Simulation summary

We ran HSE on a neutral nitrogen vacancy in strontium lanthanum rhodium nitride SrLaRh2N2 in P-4m2, tetragonal (24-atom cell, μ_i = μ_i(pure element)) (remark: doubtful: it includes the strain energy of another functional's geometry) and found that its defect formation energy is 2.82 eV.
We ran PET-OMAD-S (machine-learned potential) on Y4Ga3Au in Cm and found that its volume is 23.2 A^3/atom.
When In6GaAs3Sb4 in Cm is calculated with PET-MAD-S 1.6+D3(BJ) (machine-learned potential), the Debye characteristic temperature from elastic data is 216.1 K.
When the As1 Ge1 W1 (010) surface in C2/m, monoclinic (thickness t = 9.8 Å) is calculated with DFT-LDA (remark: doubtful: it includes the strain energy of another functional's geometry), the surface energy γ is 2.00 J/m².
When a neutral rhodium vacancy in YRhPt intermetallic in Imma, orthorhombic (36-atom cell, μ_i = μ_i(pure element)) is calculated with PET-OMat-S (machine-learned potential), the defect formation energy is 1.77 eV.
When lead substituting for copper in wurtzite-stannite Cu2CdSiS4 (sublattice concentration 1/8) is calculated with HSE, the theoretical widest gap in the density of states around E_F is 2.114 eV and the theoretical HOMO-LUMO gap is 0.000 eV. Measurements on undoped Cu2CdSiS4 (Pmn21) find a band gap of 2.52 eV (powder, UV/Vis/NIR diffuse reflectance).
We ran optB88-vdW on antimony substituting for arsenic (site 1 of 2) in hafnium arsenide Hf2As in P31m, trigonal (sublattice concentration 1/9) and found that its average DOS within approximately ±0.4 eV of the Fermi level is 0.705 states/eV per atom.
When Ba3 Fe1 O6 Sb2 in P-3m1, trigonal is calculated with vdW-DF (remark: not the ground state; doubtful: it includes the strain energy of another functional's geometry), the E_f is -1.95 eV per atom.
When tin substituting for tantalum in tantalum molybdenum nitride TaMoN in P4/nmm, tetragonal (sublattice concentration 1/8) is calculated with HSE, the average DOS within approximately ±0.4 eV of the Fermi level is 0.230 states/eV per atom.
When MnRuBi4 intermetallic in P2/m, monoclinic is calculated with GGA-PBEsol, the average DOS within approximately ±0.4 eV of the Fermi level is 0.622 states/eV per atom, the spin polarisation of the electronic states near the Fermi level is -31.83 % and the largest local spin magnetic moment μ_spin is 2.683 μ_B.
When the calcium gold zinc germanide CaAuZn2Ge in I4mm, tetragonal is calculated with r²SCAN, the unit-cell edge length a is 4.157 angstrom and the lattice parameter c is 11.15 angstrom.
When Ti2V2Cr intermetallic in Fmmm, orthorhombic is calculated with MACE-MPA-0 (machine-learned potential), the volume is 14.2 A^3/atom.